[GGA-PBEsol] SrGe2Se3 [P-3m1]: enthalpy of formation = -0.8 eV per atom
[MN12-SX] orthorhombic cobalt digermanide (CoGe2) [Cmce, No. 64], (100) biaxial strain, ε = +3%: calculated E_gap = 0.0 eV [observed: unstrained CoGe2 (phase not stated): band gap 0 eV (metallic, no gap)]
[HSE] Li3Zn [P63/mmc]: calculated E_gap = 0.0 eV
[HSE12] rhombohedral Al4PdLaGe2 [R-3m, No. 166]: density of electronic states g(E) within roughly 0.2 eV on either side of the Fermi level = 0.161 states/eV per atom
[HSE] Pb3Hg2S3Te2 [R3m]: calculated smallest direct gap = 1.037 eV
[r²SCAN] rhombohedral NbScP2 [R-3m, No. 166]: ρ = 4.814 g/cm³, average nearest-neighbor distance = 2.570 Å, a-axis length = 3.627 Å, c = 18.15 Å, avg. NN distance at the Nb site (6 neighbors) = 2.556 Å
[GGA-PBEsol] hexagonal AgHf4C2S [P-6m2, No. 187]: ρ = 11.84 g/cm³, average nearest-neighbor distance = 2.398 Å, a-axis length = 3.285 Å, c = 13.18 Å, avg. NN distance at the Ag site (12 neighbors) = 3.143 Å
[GGA-PBEsol] monoclinic FrBr2 [C2/m, No. 12]: lowest Γ-point phonon frequency excluding acoustic modes (imaginary reported as negative) = 12.90 cm^-1, average high-frequency dielectric constant = 3.810, orientationally averaged refractive index in the long-wavelength limit = 1.952
[SevenNet-0 (machine-learned potential)] Ga2Al3P4As [Imm2]: lowest Γ-point phonon frequency excluding acoustic modes (imaginary reported as negative) = 69.68 cm^-1
[WC] orthorhombic Al3Ag [Pmmm, No. 47]: density of electronic states g(E) within roughly 0.2 eV on either side of the Fermi level = 0.321 states/eV per atom
[HSE] trigonal Al3PAs2 [P3m1, No. 156], +2.4% (0001) biaxial strain, out-of-plane dimension fixed: calculated E_gap = 2.1 eV
[r²SCAN] hexagonal GaHf2O [P63/mmc, No. 194]: mean atomic volume = 15 Å3/atom
[PET-OMat-S (machine-learned potential)] orthorhombic VW3C4 [Pmm2, No. 25]: mean atomic volume = 10 Å3/atom
[r²SCAN+SOC] rhombohedral CuIr2Ba [R3m, No. 160], (0001) biaxial strain, ε = -1.2%: calculated E_gap = 0.0 eV
[HISS] trigonal ZrTl2F6 [P-3m1, No. 164]: calculated E_gap = 6.4 eV
[rev-vdW-DF2] trigonal InKSe2 [P-3m1, No. 164]: mean atomic volume = 28 Å3/atom [observed: InKSe2 (C2/c): volume 31.17 Å³/atom (diffraction)]